Calculated properties

Compound & Symmetry & Case & lab value & Method & Remark & Result \\
\hline
AlGa$_4$P$_5$ & R3m & P-site Si ($\mathrm{Si_{P}}$) (site 1 of 5), 6.67% Si & - & LDA & - & unit-cell parameter a 3.832 Å; length of lattice vector c 46.80 Å; average distance from the impurity site to the 4 nearest atoms 2.351 Å; atomic volume change ΔΩ/Ω$_0$ 0.491 % \\
SrTe & - & thin (001)-oriented layer, about 13 Å thick, with Ba for the outermost Sr & - & LAK & - & VBM depth below vacuum 4.23 eV \\
Bi$_4$SeS$_5$ & Pm & two-dimensional crystal, 1 layer & - & PBE+D3(BJ) & - & mean nearest-neighbour (NN) spacing 2.785 Å; thickness between the outermost atoms 6.789 Å; unit-cell parameter a 4.019 Å; b 6.961 Å \\
Mg2Hg2ZnTe5 & Cm & neutral Hg vacancy (site 1 of 2), 30-atom cell, from the pure elements & - & PET-OMat-S (machine-learned potential) & - & E$_{form}$ 1.76 eV \\
Cd$_2$AsPTe$_6$ & Cm & - & - & PBE+D3(BJ) & - & enthalpy of formation -0.01 eV/atom \\
Al4PSb3 & I-42m & - & - & GGA-PBEsol & - & density ρ 3.906 g/cm3; mean nearest-neighbour (NN) spacing 2.500 Å; unit-cell parameter a 5.991 Å; length of lattice vector c 11.94 Å; mean nearest-neighbour (NN) distance of antimony for a coordination number of 4 2.660 Å \\
NbSeSBr2 & C2/m, monoclinic & freestanding sheet, N = 2 layers & - & r²SCAN & - & EA 4.39 eV \\
GaAlO3 & R3c & (11-20) surface, 4.9 Å film & - & GGA-PBEsol & - & VBM depth below vacuum 6.84 eV \\
InGaO$_3$ & R32 & - & - & r²SCAN & - & enthalpy of formation -1.90 eV/atom \\
SnZrHf$_2$Si$_4$O$_{16}$ & P$\bar{4}$m2 & - & - & SevenNet-0 (machine-learned potential) & - & mean atomic volume 11.1 Å³/atom \\
TiS2 & P-3m1 & sheet, 4 layers & TiS2 (P-3m1): band gap = 1.0 eV (film, 1 layer, ARPES) & r²SCAN & - & computed band-gap energy 0.00 eV \\
wurtzite InSb & P63mc & (10-10) surface, 4.0 Å film & InSb (zincblende, F-43m): electron affinity = 4.59 eV (298 K) & GGA-PBEsol & - & EA 3.73 eV \\
PdNi3 & - & (110) film, about 8 Å thick ({111} on the underlying cubic axes) & - & GGA-PBEsol & - & magnetization M 0.62 μB per atom \\
VIn$_2$PO$_8$ & Amm2 & - & - & CHGNet 0.3.0 (machine-learned potential) & - & Voigt–Reuss–Hill shear modulus 27.11 GPa; isotropic Young's modulus in the Voigt–Reuss–Hill (VRH) scheme 71.41 GPa; highest Γ-point phonon frequency of the simulation cell 953.3 cm^-1; formation energy referenced to the Cmcm phases of InVO$_4$ and InPO$_4$ 10.60 meV per atom; ν$_{VRH}$ 0.317; polycrystalline longitudinal elastic wave velocity v$_l$ 4.721 km s⁻¹ \\
rhombohedral CrBr$_3$ & - & - & volume = 25.74 Å³/atom (diffraction) & r2SCAN+rVV10 & - & mean atomic volume 26.5 Å³/atom \\
α-PbF$_2$ & Pnma & - & volume = 16.01 Å³/atom (diffraction) & r²SCAN & - & mean atomic volume 15.9 Å³/atom \\
SnGe$_2$C$_3$ & Imm2 & (0 1 0) facet, 10.0 Å film, hydrogen-capped & - & HSE06@PBE & - & computed minimum vertical band gap 2.779 eV \\
PtTiSe$_2$STe & - & two-dimensional crystal & - & LDA & doubtful: it includes the strain energy of another functional's geometry & alloy formation energy referenced to the corresponding TiPtSe$_3$Te and TiPtS$_3$Te sheets -3.041 meV per atom \\
MgCdO2 & P-4m2 & - & - & RPBE & - & mean atomic volume 14.9 Å³/atom \\
In$_4$N$_3$Cl$_3$ & Cm & - & - & LDA & doubtful: it includes the strain energy of another functional's geometry & enthalpy of formation -0.32 eV/atom \\
Nb$_7$TaC$_2$N$_2$ & Pm & - & - & r²SCAN & - & density ρ 8.820 g/cm3; mean nearest-neighbour (NN) spacing 2.174 Å; unit-cell parameter a 4.917 Å; b 3.122 Å; length of lattice vector c 10.83 Å; conventional-cell β 90.09 deg \\
Si$_2$GeN$_4$ & P2$_1$/m & - & - & PET-OMat-S (machine-learned potential) & - & enthalpy of formation -0.80 eV/atom \\
SnHfS$_2$Se$_2$ & P2/m & - & - & r2SCAN+D3(BJ) & - & enthalpy of formation -1.08 eV/atom \\
Sn$_4$Ge$_3$Si$_5$ & Cm & - & - & PBE0 & - & computed largest gap near E$_F$ 1.342 eV \\
HfZrO4 & Pc & (010) surface, 5.2 Å film & - & r²SCAN & - & surface energy 1.34 J/m² \\
Mo$_4$ZrHf & F$\bar{4}$3m & - & - & WC & - & density of electronic states g(E) within roughly 0.4 eV on either side of the Fermi level 0.603 states/eV per atom \\
Te & - & thin (10$\bar{1}$1)-oriented layer, about 15 Å thick, with S for the outermost Te & - & GGA-PBE & - & work function 5.94 eV \\
Ag$_2$Sc & - & thin (001)-oriented layer, about 14 Å thick, with Cu for the outermost Ag & - & PW91 & - & density of electronic states g(E) within roughly 0.2 eV on either side of the Fermi level 0.789 states/eV per atom \\
ZrTiO4 & P21 & (100) surface, 9.9 Å film & bulk ZrTiO4 (alloy, Pbcn): band gap = 3.65 eV (diffuse reflectance at room temperature) & HSE & - & computed minimum vertical band gap 4.054 eV \\
SnTaS$_4$ & P2/m & two-dimensional crystal, 1 layer & - & LDA & - & cleavage energy 0.22 J/m² \\
Al & - & thin (311)-oriented layer, about 11 Å thick, with In for the outermost Al & - & GGA-PBEsol & doubtful & density of electronic states g(E) within roughly 0.2 eV on either side of the Fermi level 0.345 states/eV per atom \\
Bi$_3$SbTe$_4$Se$_2$ & - & two-dimensional crystal & - & HSE & - & VBM depth below vacuum 5.67 eV \\